DFT results

* CaPdAl6 (space group P4/mmm), under biaxial strain of -2.4% in the (001) plane: r2SCAN meta-GGA length of lattice vector a 4.133 angstrom, length of lattice vector c 8.835 angstrom, ρ_calc 3.393 g/cm^3, nearest-neighbor distance averaged over all atoms 2.632 angstrom, distance from palladium to the closest atom in its first coordination shell 2.547 angstrom, maximum first-shell bond length around palladium 2.547 angstrom
* MgMoPt6 (space group P4/mmm): r2SCAN meta-GGA length of lattice vector a 3.933 angstrom, length of lattice vector c 7.866 angstrom, ρ_calc 17.62 g/cm^3, nearest-neighbor distance averaged over all atoms 2.753 angstrom
* SnPtS2Se2 (space group C2/m): r²SCAN+rVV10 length of lattice vector a 13.37 angstrom, lattice constant b 3.670 angstrom, length of lattice vector c 6.349 angstrom, ρ_calc 6.353 g/cm^3, nearest-neighbor distance averaged over all atoms 2.477 angstrom, conventional unit-cell parameter β 115.9 degrees
* rutile SnO2 (space group P42/mnm), +3.6% uniaxial strain along [001]: r2SCAN meta-GGA length of lattice vector a 4.708 angstrom, length of lattice vector c 3.323 angstrom, ρ_calc 6.796 g/cm^3, nearest-neighbor distance averaged over all atoms 2.044 angstrom, distance from oxygen to the closest atom in its first coordination shell 2.044 angstrom, maximum first-shell bond length around oxygen 2.101 angstrom [experimental value: unstrained SnO2 (P42/mnm): a = 4.74, c = 3.187 Å (powder, room-temperature XRD); unstrained SnO2 (tetragonal, P42/mnm): density 6.85 g/cm³ (298 K)]
* Be3ZnS2Se2 (space group R3m), -1.5% biaxial strain in the (0001) plane: r2SCAN meta-GGA length of lattice vector a 3.582 angstrom, length of lattice vector c 36.12 angstrom, ρ_calc 3.904 g/cm^3, nearest-neighbor distance averaged over all atoms 2.167 angstrom, distance from beryllium to the closest atom in its first coordination shell 2.096 angstrom, maximum first-shell bond length around beryllium 2.217 angstrom
* HfSSe (space group P3m1), under biaxial strain of -1.5% in the (0001) plane: r²SCAN+D3(BJ) length of lattice vector a 3.626 angstrom, length of lattice vector c 6.076 angstrom, ρ_calc 6.949 g/cm^3, nearest-neighbor distance averaged over all atoms 2.565 angstrom, distance from selenium to the closest atom in its first coordination shell 2.650 angstrom, maximum first-shell bond length around selenium 2.650 angstrom
* Rb2ZrCl2Br4 (space group C2/m), +2% uniaxial strain along [010]: r2SCAN meta-GGA length of lattice vector a 12.51 angstrom, lattice constant b 7.693 angstrom, length of lattice vector c 6.231 angstrom, ρ_calc 3.637 g/cm^3, nearest-neighbor distance averaged over all atoms 2.755 angstrom, distance from bromine to the closest atom in its first coordination shell 2.650 angstrom
* Hf2ZnGa5 (space group Cmmm): DFT (PBEsol) length of lattice vector a 5.462 angstrom, lattice constant b 8.866 angstrom, length of lattice vector c 5.455 angstrom, ρ_calc 9.693 g/cm^3, nearest-neighbor distance averaged over all atoms 2.712 angstrom
* ordered Ga0.5Al0.5P (space group R3m), under biaxial strain of +1.5% in the (0001) plane: r2SCAN meta-GGA length of lattice vector a 3.920 angstrom, length of lattice vector c 18.79 angstrom, ρ_calc 3.160 g/cm^3, nearest-neighbor distance averaged over all atoms 2.368 angstrom, distance from gallium to the closest atom in its first coordination shell 2.369 angstrom, maximum first-shell bond length around gallium 2.391 angstrom
* chalcopyrite ZnSiAs2 (space group I-42d): r2SCAN meta-GGA length of lattice vector a 5.606 angstrom, length of lattice vector c 10.93 angstrom, ρ_calc 4.706 g/cm^3, nearest-neighbor distance averaged over all atoms 2.387 angstrom, distance from silicon to the closest atom in its first coordination shell 2.366 angstrom, maximum first-shell bond length around silicon 2.366 angstrom [experimental value: a = 5.612, c = 10.887 Å (chalcopyrite, single crystal, 300 K, X-ray Bond method), density 4.7 g/cm³ (chalcopyrite)]
* Ru2Rh4In5Ga (space group I4mm), ε_[110] = +3%, uniaxial: r2SCAN meta-GGA length of lattice vector a 4.534 angstrom, length of lattice vector c 18.80 angstrom, ρ_calc 10.82 g/cm^3, nearest-neighbor distance averaged over all atoms 2.726 angstrom, distance from gallium to the closest atom in its first coordination shell 2.659 angstrom, maximum first-shell bond length around gallium 3.273 angstrom
* LaYO3 (lanthanum yttrium oxide) (space group P-3m1): r2SCAN meta-GGA length of lattice vector a 3.798 angstrom, length of lattice vector c 11.98 angstrom, ρ_calc 6.118 g/cm^3, nearest-neighbor distance averaged over all atoms 2.350 angstrom, distance from oxygen to the closest atom in its first coordination shell 2.260 angstrom, maximum first-shell bond length around oxygen 3.154 angstrom
* CsHSe (space group Pm): rev-vdW-DF2 length of lattice vector a 4.026 angstrom, lattice constant b 4.634 angstrom, length of lattice vector c 4.571 angstrom, ρ_calc 4.146 g/cm^3, nearest-neighbor distance averaged over all atoms 2.043 angstrom, conventional unit-cell parameter β 91.21 degrees
* InGa2P3 (space group P3m1), +1.6% biaxial strain in the (0001) plane: r2SCAN meta-GGA length of lattice vector a 4.021 angstrom, length of lattice vector c 9.667 angstrom, ρ_calc 4.258 g/cm^3, nearest-neighbor distance averaged over all atoms 2.395 angstrom, distance from gallium to the closest atom in its first coordination shell 2.353 angstrom, maximum first-shell bond length around gallium 2.434 angstrom
* InGa2Al3As6 (space group P3m1), under biaxial strain of +1.5% in the (0001) plane: HSE06 hybrid DFT length of lattice vector a 4.117 angstrom, length of lattice vector c 19.93 angstrom, ρ_calc 4.453 g/cm^3, nearest-neighbor distance averaged over all atoms 2.484 angstrom, distance from gallium to the closest atom in its first coordination shell 2.477 angstrom, maximum first-shell bond length around gallium 2.508 angstrom
* Ga2S3 (gallium(III) sulfide) (space group I41md): r2SCAN meta-GGA length of lattice vector a 6.778 angstrom, length of lattice vector c 10.64 angstrom, ρ_calc 3.201 g/cm^3, nearest-neighbor distance averaged over all atoms 2.248 angstrom, mean interatomic distance between sulfur and its 2 nearest neighbouring atoms 2.284 angstrom [experimental value: Ga2S3 (hexagonal): density 3.7 g/cm³]
* SrInAlTeSe3 (space group Aem2): r2SCAN meta-GGA length of lattice vector a 6.700 angstrom, lattice constant b 11.29 angstrom, length of lattice vector c 11.38 angstrom, ρ_calc 4.581 g/cm^3, nearest-neighbor distance averaged over all atoms 2.598 angstrom
* Mg2Zn2S3Se (space group P3m1): r2SCAN meta-GGA length of lattice vector a 3.964 angstrom, length of lattice vector c 12.91 angstrom, ρ_calc 3.352 g/cm^3, nearest-neighbor distance averaged over all atoms 2.380 angstrom, distance from zinc to the closest atom in its first coordination shell 2.334 angstrom, maximum first-shell bond length around zinc 2.447 angstrom
* Sc3Te2Se (space group P-3m1), -4.5% uniaxial strain along [0001]: r2SCAN meta-GGA length of lattice vector a 4.120 angstrom, length of lattice vector c 9.563 angstrom, ρ_calc 5.540 g/cm^3, nearest-neighbor distance averaged over all atoms 2.816 angstrom, distance from selenium to the closest atom in its first coordination shell 2.719 angstrom, maximum first-shell bond length around selenium 2.719 angstrom
* PbO2 (lead dioxide) (space group C2/m), ε_[010] = +3%, uniaxial: r2SCAN meta-GGA length of lattice vector a 15.46 angstrom, lattice constant b 3.498 angstrom, length of lattice vector c 4.908 angstrom, ρ_calc 9.019 g/cm^3, nearest-neighbor distance averaged over all atoms 2.144 angstrom, distance from lead to the closest atom in its first coordination shell 2.126 angstrom [experimental value: unstrained PbO2 (tetragonal, P42/mnm): density 9375 kg/m³ (293 K)]
* CaLa2Ir (space group R3m), at a pressure of 2 GPa: r2SCAN meta-GGA length of lattice vector a 4.149 angstrom, length of lattice vector c 28.20 angstrom, ρ_calc 6.046 g/cm^3, nearest-neighbor distance averaged over all atoms 3.111 angstrom, distance from iridium to the closest atom in its first coordination shell 2.834 angstrom, maximum first-shell bond length around iridium 2.845 angstrom
* V2MoO8 (space group Cmm2), under biaxial strain of +2% in the (001) plane: r2SCAN meta-GGA length of lattice vector a 3.714 angstrom, lattice constant b 19.53 angstrom, ρ_calc 3.709 g/cm^3, nearest-neighbor distance averaged over all atoms 1.735 angstrom, maximum first-shell bond length around vanadium 2.026 angstrom [experimental value: V2MoO8 (Cmm2): a = 3.62, b = 19.4, c = 4.13 Å (diffraction, on the paper's own axes)]
* B3PAsSb (space group P3m1), under biaxial strain of -1.5% in the (0001) plane: r2SCAN meta-GGA length of lattice vector a 3.390 angstrom, length of lattice vector c 8.489 angstrom, ρ_calc 5.111 g/cm^3, nearest-neighbor distance averaged over all atoms 2.033 angstrom, distance from phosphorus to the closest atom in its first coordination shell 1.921 angstrom, maximum first-shell bond length around phosphorus 2.053 angstrom
* ordered Ta0.5Nb0.5Au4 (space group Cmmm): r2SCAN meta-GGA length of lattice vector a 4.155 angstrom, lattice constant b 20.28 angstrom, length of lattice vector c 4.154 angstrom, ρ_calc 17.55 g/cm^3, nearest-neighbor distance averaged over all atoms 2.881 angstrom